Cs3Mn2NiO6 (P1)
functional: r2SCAN
largest spin moment on one atom: 3.650 μB

stannite SnMnCu2S4, +0.75% biaxial strain in the (001) plane
functional: HSEsol
largest spin moment on one atom: 4.159 μB
lab value: unstrained SnMnCu2S4 (I-42m): ordered moment = 4.28 μB (single crystal, for Mn, 2 K, single-crystal neutron diffraction)

HfMnO3 (R3c), +0.75% biaxial strain in the (0001) plane
functional: PBE
largest spin moment on one atom: 4.381 μB
energy relative to the unstrained cell: 1.133 meV/atom
mean in-plane stress, positive in tension: 2.187 GPa

CdCoF4 (Cmmm), +3% shear strain between [001] and [100]
functional: PBEsol
largest spin moment on one atom: 2.616 μB
energy relative to the unstrained cell: 1.458 meV/atom
shear stress: 1.075 GPa

Cs2Ni2O3F2 (C2/m)
functional: r2SCAN
largest spin moment on one atom: 1.800 μB

MnCr2O4 (I41md), +3% biaxial strain in the (100) plane
functional: PBEsol
largest spin moment on one atom: 4.236 μB
mean in-plane stress, positive in tension: 7.821 GPa

MnNa2Cl4 (Pbam), spins ferromagnetic
functional: r2SCAN
largest spin moment on one atom: 4.542 μB

Ni4Pt3 (C2/m), spins alternating (010) planes
functional: PBEsol
largest spin moment on one atom: 0.000 μB

TiVO3 (R3c)
functional: PBE
remark: not the ground state
largest spin moment on one atom: 1.545 μB

MoOS (F-43m), +5.4% shear strain between [001] and [110]
functional: PBE
largest spin moment on one atom: 1.763 μB
energy relative to the unstrained cell: 1.379 meV/atom
shear stress: 0.512 GPa

CaFe2O4-type Cr2NaO4
functional: r2SCAN
largest spin moment on one atom: 2.740 μB

KMnAsO4 (Pna21)
functional: PBE+U
largest spin moment on one atom: 4.610 μB